First-principles data

When orthorhombic InAl2Sb3 (Imm2, orthorhombic) is calculated with AM05 (remark: doubtful: it includes the strain energy of another functional's geometry), the heat of formation is -0.09 eV per atom.
When trigonal TiSi2C3 (P3m1, trigonal) is calculated with RPA@r2SCAN, the heat of formation is -0.17 eV per atom.
When rhombohedral ordered Cs0.5K0.5F (R-3m, rhombohedral) is calculated with SCAN+rVV10, the heat of formation is -2.93 eV per atom.
When rhombohedral TaNbCo3Ag (R3m, rhombohedral) is calculated with DFT (r2SCAN), the heat of formation is 0.31 eV per atom.
When rhombohedral Mg3BeS2Se2 (R3m, rhombohedral) is calculated with DFT-PBEsol, the heat of formation is -1.12 eV per atom.
When tetragonal SrCd2Ga2 (I4/mmm, tetragonal) is calculated with DFT (r2SCAN), the heat of formation is -0.41 eV per atom.
When TiIrRuGe (I-4m2) is calculated with hybrid DFT (HSE06), the heat of formation is -0.84 eV per atom.
When hexagonal Ti4GePN2 (P-6m2, hexagonal) is calculated with hybrid DFT (HSE06), the heat of formation is -1.39 eV per atom.
We ran DFT (r2SCAN) on Sn3Si5GeC3 (Cm) and found that its heat of formation is 0.37 eV per atom.
We ran MACE-MPA-0 (machine-learned potential) on orthorhombic La2AuSi (Pmmm, orthorhombic) (remark: doubtful: it relaxed to a cell whose proportions differ from the given one's by over 8%) and found that its heat of formation is -0.66 eV per atom.
When Mg3Sc4Al (P4/mmm) is calculated with DFT (LDA), the heat of formation is -0.15 eV per atom.
When monoclinic La6As2SbBiP2 (C2/m, monoclinic) is calculated with DFT (r2SCAN), the heat of formation is -1.64 eV per atom.
We ran DFT-PBEsol on rhombohedral ordered Mg0.2Hg0.4Zn0.4O (R3m, rhombohedral) and found that its heat of formation is -1.16 eV per atom.
We ran hybrid DFT (HSE06) on SrCaZnGa (Amm2) (remark: doubtful: it includes the strain energy of another functional's geometry) and found that its heat of formation is -0.29 eV per atom.
We ran SOGGA on tetragonal Au5Ni (P4/mmm, tetragonal) and found that its heat of formation is 0.02 eV per atom.
We ran mBEEF on CdIn2SiAs3P (Cm) (remark: doubtful: it includes the strain energy of another functional's geometry) and found that its heat of formation is -0.26 eV per atom.
When orthorhombic Mo2RhCu (Pmmm, orthorhombic) is calculated with DFT (LDA) (remark: doubtful: it includes the strain energy of another functional's geometry), the heat of formation is 0.01 eV per atom.
When In3PBi2 (P3m1) is calculated with rev-vdW-DF2, the heat of formation is 0.05 eV per atom.
When Ni3PdIn4 (Im-3m) is calculated with r2SCAN-L, the heat of formation is -0.19 eV per atom.
When tetragonal Mg6NiPtPd4 (I4/mmm, tetragonal) is calculated with hybrid DFT (HSE06), the heat of formation is -0.78 eV per atom.
We ran hybrid DFT (HSE06) on monoclinic RbKN2F (C2/m, monoclinic) and found that its heat of formation is -1.04 eV per atom.
When rhombohedral copper indium telluride (R3m, rhombohedral) is calculated with PET-OMAD-S (machine-learned potential), the heat of formation is -0.17 eV per atom. In experiments on CuInTe2 (I-42d), the formation enthalpy is -107.1 kJ/mol.
We ran DFT (r2SCAN) on LaMn2Si2 (I4/mmm) (remark: doubtful) and found that its heat of formation is -0.54 eV per atom.
We ran vdW-DF3-opt2 on Sn3Si7 (I-4m2) and found that its heat of formation is 0.13 eV per atom.
We ran DFT-PBEsol on trigonal Co5NiPt3 (P31m, trigonal) and found that its heat of formation is 0.01 eV per atom.
When monoclinic Zr4BiAs3Se4 (Cm, monoclinic) is calculated with OFR2 (remark: doubtful: it includes the strain energy of another functional's geometry), the heat of formation is -1.13 eV per atom.
We ran DFT-PBEsol on tetragonal InNiCu2Sn8 (I4/mmm, tetragonal) and found that its heat of formation is 0.00 eV per atom.
When Cd3HgZn2Te5Se (Cm) is calculated with PBEsol+D3(BJ) (remark: doubtful: it includes the strain energy of another functional's geometry), the heat of formation is -0.25 eV per atom.
When cubic Ni2CuIn (Fm-3m, cubic) is calculated with RPA@r2SCAN, the heat of formation is -0.09 eV per atom.
We ran DFT-PBEsol on monoclinic Cd5ZnSe4Te2 (Cm, monoclinic) and found that its heat of formation is -0.50 eV per atom.
We ran DFT (r2SCAN) on TiNi2Ga (P4/mmm) and found that its heat of formation is -0.42 eV per atom. In experiments on TiNi2Ga (Fm-3m), the formation enthalpy is -0.441 eV per atom (give or take 0.023, by high-temperature direct reaction calorimetry).
We ran SevenNet-0+D3(BJ) (machine-learned potential) on rhombohedral LiAl2NbO6 (R3, rhombohedral) and found that its heat of formation is -2.77 eV per atom.